[GGA-PBEsol] TaNb₃Ti₂C₃ [P3m1, No. 156]: volume = 13.4 Å³/atom
[GGA-PBEsol] Ca₃SiO [Imma, No. 74]: volume = 20.2 Å³/atom [lab value: Ca3SiO (Pnma): volume = 20.98 Å³/atom (diffraction)]
[TM] PdSn [Pnma] (remark: doubtful: the cell isn't fully relaxed): volume = 18.9 Å³/atom [lab value: volume = 18.74 Å³/atom (diffraction)]
[GGA-PBEsol] Y₂NBr₃ [C2/m, No. 12]: volume = 26.0 Å³/atom
[r2SCAN+D3(BJ)] Sn3S5Se [P31m], +0.75% biaxial strain in the (0001) plane: volume = 23.8 Å³/atom
[SevenNet-0 (machine-learned potential)] SrPt₃Ag₂ [P6/mmm, No. 191]: volume = 19.8 Å³/atom
[MACE-MPA-0 (machine-learned potential)] Ba2AlAu [P3m1]: volume = 41.7 Å³/atom
[LDA] CsNaS [P6₃/mmc, No. 194]: volume = 29.5 Å³/atom [lab value: CsNaS (P4/nmm): volume = 30.43 Å³/atom (diffraction)]